compound  space group  system  theory  remark  result  measured
L12 TiCo3  Pm-3m  -1.5% biaxial strain in the (110) plane  MEAM (force field)  -  V/N 11.5 A^3/atom  unstrained TiCo3 (Pm-3m): volume 11.38 Å³/atom (diffraction)
orthorhombic ZrSnTe$_4$  Cmc2$_1$, No. 36  +2.25% uniaxial strain along [010], other dimensions held  HSE06+D3  -  mean NN distance 2.816 Å; smallest first-neighbour distance of tellurium 2.714 Å; first-shell Te bond distance (max.) 3.080 Å  -
trigonal RbNiO$_6$I  P312, No. 149  at 3 GPa  DFT (LDA)  -  electron effective mass m* 1.91 m_e  -
orthorhombic Ta$_2$CoB$_2$  Immm, No. 71  -  DFT (LDA)  -  density of states within about 0.2 eV of the Fermi energy 0.562 states/eV per atom  -
monoclinic CrMn$_2$Cl$_6$  C2/m, No. 12  -  B1WC  -  net magnetization 1.56 μB/atom  -
rhombohedral Nb$_3$Ru$_4$In  R$\bar{3}$m, No. 166  -1.5% biaxial strain in the (0001) plane  DFT-HSE06  -  V/N 15.4 A^3/atom  -
tetragonal YbNi$_2$As$_2$  I4/mmm, No. 139  -1% biaxial strain in the (100) plane  DFT-r2SCAN  doubtful: the average over energy may be far from the value at the Fermi level itself, and can even change the other way  density of states within about 0.2 eV of the Fermi energy 0.847 states/eV per atom  -
rhombohedral Lu$_2$S$_3$  R$\bar{3}$m, No. 166  +2% biaxial strain in the (0001) plane  N12-SX  -  computed electronic band gap 3.03 eV  unstrained Lu2S3 (R-3c): band gap 3.2 eV